Formula	Space group	Theory	Remark	E_f [eV atom⁻¹]	experimental value
La2NiCdSb4	P-4m2	PET-OMat-S (machine-learned potential)	-	-0.67	-
β-molybdenum disilicide	-	r²SCAN	-	-0.44	MoSi2 (I4/mmm): formation enthalpy = -137 kJ/mol (give or take 0.016, at 298 K, by combustion calorimetry)
YHF2	#123	SevenNet-l3i5 (machine-learned potential)	-	-2.85	-
InAl2Bi3	#156	PBEsol	-	0.10	-
CoNi2RhAl4	Pmmm	PBEsol	-	-0.73	-
Sc3PbC	#221	PBE	-	-0.73	-
Cs2IrCl3I3	#160	PBEsol	-	-1.10	-
SnReSSe3	#156	PBE+D3(BJ)	-	-0.09	-
MnZnTe2	#160	LDA	not the ground state	0.03	-
LiScO2 (lithium scandate)	#194	r²SCAN	-	-3.08	-
ordered SnWSe2.5Te1.5	#156	rev-vdW-DF2	-	-0.12	-
ordered PbGe0.25Sn0.75	#8	r²SCAN+rVV10	-	0.19	-
Zn4STe2Se	Pmm2	RPBE	-	-0.54	-
Sn6C5Ge	P3m1	r²SCAN+rVV10	doubtful: it includes the strain energy of another functional's geometry	0.71	-
Ba3HfNb2O9	#123	SevenNet-l3i5 (machine-learned potential)	-	-2.96	-
ordered AlP0.8Sb0.1As0.1	#6	r²SCAN	doubtful: it includes the strain energy of another functional's geometry	-0.66	-